SrCaC2O6 (Pmc21) was studied in SevenNet-l3i5 (machine-learned potential), where its formation energy equals -2.29 eV per atom.
Within HSE06@PBE, a neutral C-on-Si antisite in 2H-SiC (P63mc) (36-atom cell) is found to have a calculated widest gap near the Fermi level of 3.180 eV and a calculated gap between filled and empty levels of 3.180 eV. In experiments on undoped SiC (2H, P63mc), the band gap is 3.2 eV.
S substituting for Cl in H6AlO4Cl (C2/c) (1 in 4) was studied in DFT-PBEsol, where its lattice constant a equals 8.675 Å, its lattice constant b equals 12.98 Å, its lattice constant c equals 5.156 Å, its mean distance from the doped site to its 6 nearest neighbours equals 2.209 Å and its change in volume per atom equals -0.156 %.
Within DFT (LDA), the (010) surface of Al2InGa3Sb6 (Cm) (13.1 Å film) is found to have an ionization energy of 4.80 eV.
Al_Ge in rutile germanium oxide (P42/mnm) (1 in 8) was studied in DFT (LDA), where its substitution energy equals -1.93 eV.
Within DFT-HSE06, the (0001) C40 moly disilicide surface (6.6 Å film) is found to have a work function of 4.27 eV. In the lab, MoSi2 (I4/mmm) shows a work function of 4.73 eV.
As_Ge (site 2 of 4) in SnSi3Ge4 (R3m) (25% As) was studied in DFT-r2SCAN, where its density of states within about 0.4 eV of the Fermi level equals 0.226 states/eV per atom.
The (100) surface of Sc2GaN3 (Cmc21) (5.4 Å film) was studied in DFT-PBEsol, where its calculated smallest direct gap equals 1.022 eV.
Within DFT-PBE, the (110) sphalerite-type cadmium(II) selenide surface (11.0 Å film) is found to have an electron affinity of 4.49 eV. In experiments on CdSe (hexagonal, P63mc), the electron affinity is 4.95 eV.
the (001) elemental silicon surface (Ia-3) (13.3 Å film, hydrogen-capped) was studied in DFT-r2SCAN, where its calculated band gap equals 0.28 eV. Measurements on bulk Si (Ia-3) find a band gap of 0.03 eV (far-infrared transmission).
Within revPBE+D3(BJ), Ca3Hg3AsP2 (P-6) is found to have a density of states within about 0.4 eV of the Fermi level of 0.379 states/eV per atom.
Within DFT-PBEsol, intermetallic Ni3Al4 (C2/m) is found to have a density of states within about 0.2 eV of the Fermi level of 0.500 states/eV per atom.
A (010) slab of barium cobalt manganese germanide BaCoMnGe2 (Fdd2) (8.0 Å film) was studied in DFT-PBE (remark: doubtful), where its density of states within about 0.2 eV of the Fermi level equals 0.716 states/eV per atom, its spin polarisation near the Fermi level equals -15.27 % and its largest spin moment on one atom equals 3.481 μB.
Within DFT-PBEsol, Hf2Zr4CN5 (C2/m) is found to have a density of states within about 0.4 eV of the Fermi level of 0.290 states/eV per atom and an energy of mixing from Hf6CN5 and Zr6CN5 in the C2/m structure of -5.753 meV/atom.
SnPbSi3Ge5 (Cm) was studied in rSCAN (remark: doubtful: it includes the strain energy of another functional's geometry), where its energy of mixing from Sn2Si3Ge5 and Pb2Si3Ge5 in the Cm structure equals 1.515 meV/atom.
The (010) surface of V3Ga (Cmmm) (4.2 Å film) was studied in DFT-PBE, where its surface energy equals 1.73 J/m².